Computed values

DFT (r2SCAN) gives Al<sub>2</sub>CuCo (P4/mmm) (fixed TiCuAl<sub>2</sub> cell) a density of states N(E) averaged over approximately E<sub>F</sub> ± 0.2 eV of 0.357 states/eV per atom, a ⟨v<sub>F</sub>⟩ of 6.017 10⁵ m/s, a spin polarisation near the Fermi level of -36.87 % and a maximum atom-resolved spin moment of 1.325 μB. SevenNet-l3i5 (machine-learned potential) predicts that Al6P2AsSb3 (P3m1) has a min. optical phonon freq. at Γ (imag. as negative) of 35.86 cm^-1. DFT-LDA gives Mo3Cr (Immm) (+2% biaxial strain in the (001) plane, other dimensions held) a density of states N(E) averaged over approximately E<sub>F</sub> ± 0.2 eV of 0.712 states/eV per atom and a ⟨v<sub>F</sub>⟩ of 5.690 10⁵ m/s. DFT (r2SCAN) gives Te (R-3) (remark: doubtful: two programs disagree under PBEsol) a volume of 37 Å³ per atom. As measured, Te (P3221) has a volume of 33.77 Å³/atom (diffraction).